First-principles data

Cd₂Zn₃Te₅ (I-4m2) / LDA / formation energy -0.22 eV per atom
La₆Cu₃Ni (Amm2), +0.5% uniaxial strain along [010] / r²SCAN / lowest optical phonon at the zone centre (negative if imaginary) -34.94 cm⁻¹
Mg₂HgZnTe₄ (Pmm2), +1.6% biaxial strain in the (100) plane / r2SCAN+D3(BJ) / lowest optical phonon at the zone centre (negative if imaginary) 26.40 cm⁻¹
Zr3In (P63/mmc) / r²SCAN / volume 22.5 Å³ per atom [observed: Zr3In (Pm-3m): volume = 22.18 Å³/atom (diffraction)]
In₄BiSb₂Se (I-42m) / BEEF-vdW / density of states within about 0.2 eV of the Fermi level 0.278 states/eV per atom
LiRuF₆ (P312), -1.2% biaxial strain in the (0001) plane / r²SCAN / net magnetic moment 0.38 μB per atom
CdPbF₆ (R-3), on the lattice of MgPbF6 / QSGW / calculated band gap 7.37 eV
GaSnSb (P-3m1), -3% uniaxial strain along [1-100] / r²SCAN / mean transverse strain 0.772 %
BaLuO₆I (P312), +1% biaxial strain in the (0001) plane / GGA-PBEsol / energy relative to the unstrained cell 2.132 meV/atom / mean in-plane stress, positive in tension 2.085 GPa
Mg4SbPN6 (Cm) / r²SCAN / density 3.799 g/cm³ / mean distance to the nearest neighbour 1.862 Å / lattice constant a 5.774 Å / lattice constant b 9.965 Å / lattice constant c 5.075 Å / β of the conventional cell 90.32 °
CoSnO3 (R-3) / GGA-PBEsol / density of states within about 0.2 eV of the Fermi level 0.736 states/eV per atom / spin polarisation near the Fermi level -99.20 % / largest spin moment on one atom 2.540 μB
Rb₂PdF₅ (P4/mmm), at 2.5 GPa / HSE12s / calculated band gap 0.00 eV
VCuAl₂ (P4/mmm), on the lattice of VPtAl2 / SCAN / density of states within about 0.2 eV of the Fermi level 0.389 states/eV per atom / mean Fermi velocity 3.979 10⁵ m/s
HfMoNiSi2 (I-4m2), on the lattice of HfCoNiSi2 / HSE / density of states within about 0.2 eV of the Fermi level 0.508 states/eV per atom
WZr₃Si₃Ge (Pm) / PET-OMat-S (machine-learned potential) / bulk modulus 142 GPa
K2Tl3InBr6 (C2), +1.5% biaxial strain in the (001) plane, other dimensions held / AM05 / calculated smallest direct gap 2.704 eV
MoVC (Cmmm) / GGA-PBEsol / volume 11.6 Å³ per atom
NaY2AgSe4 (P2/m), at 4 GPa / GGA-PBEsol (remark: without LO-TO splitting) / highest zone-center phonon frequency 231 cm⁻¹
Cd₄HgS₅ (I-4m2) / CAM-B3LYP / calculated smallest direct gap 4.189 eV
RbKTl₂Ag₄Te₄ (C2/m) / GGA-PBEsol (remark: doubtful: the gap is so narrow that the bands may be inverted) / hole mass (harmonic mean over directions) 0.423 m_e
Sn2SSe2Te (P3m1) / r2SCAN+D3(BJ) / density of states within about 0.2 eV of the Fermi level 0.154 states/eV per atom
Hg₅SSe₄ (I4/mmm) / GGA-PBEsol / formation energy -0.11 eV per atom
CuGaSeTe (Cc) / TASK / mean electron effective mass 0.11 electron masses
GaAl3N3P (Amm2) / PET-OMat-S (machine-learned potential) / shear modulus (Hill average) 77.31 GPa / Young's modulus (Hill average) 195.5 GPa / Poisson's ratio (Hill average) 0.265 / Vickers hardness (empirical estimate) 11.67 GPa / longitudinal speed of sound in a polycrystal 8.229 km/s / transverse speed of sound in a polycrystal 4.655 km/s
half-Heusler TiIrSb, -1.2% uniaxial strain along [110] / PET-OMAD-S+D3(BJ) (machine-learned potential) / volume 18.4 Å³ per atom
Pb₃As₄ (P-43m) / GGA-PBEsol (remark: without LO-TO splitting) / highest zone-center phonon frequency 174 cm⁻¹
TiPdAu (I4mm) / MACE-MPA-0 (machine-learned potential) / lowest optical phonon at the zone centre (negative if imaginary) 120.7 cm⁻¹
Sc₆AlSnC₂ (Fm-3m) / PET-OMAD-S (machine-learned potential) / bulk modulus 101 GPa
CaRhP (P6₃/mmc) / GGA-PBEsol / elastic constant C33 98.94 GPa / elastic constant C44 31.40 GPa / Drude plasma energy (mean over directions) 5.613 eV / Drude plasma energy (in the basal plane) 6.638 eV / Drude plasma energy (along c) 2.524 eV / resistivity times mean free path, ρλ (mean over directions) 10.46 10⁻¹⁶ Ω m²
BaSrCaFeO₅ (Imm2), at 8 GPa / PET-OMat-S (machine-learned potential) / volume 13.7 Å³ per atom
Cu₂Sc₂SeSTe₂ (C2) / GGA-PBEsol / formation energy -0.91 eV per atom
Fe₂Sb (P4/nmm) / HSE / volume 16.8 Å³ per atom